How well do first-principles methods describe AlC3NS2Cl5 (P-1)?

Volume
- calculated, HSE06+D3: 23.07 Å³/atom
- calculated, r²SCAN+D4: 21.99 Å³/atom
- calculated, HSE06+D3(BJ): 21.68 Å³/atom
- calculated, PET-OMAD-S+D3(BJ) (machine-learned potential): 20.55 Å³/atom
- calculated, PET-MAD-S 1.6+D3(BJ) (machine-learned potential): 21.81 Å³/atom
- calculated, r²SCAN+rVV10: 21.59 Å³/atom
- calculated, rVV10: 21.64 Å³/atom
- calculated, r²SCAN+D3(BJ): 21.85 Å³/atom
- calculated, LDA: 19.99 Å³/atom
- lab: 22.63 Å³/atom (293 K, diffraction)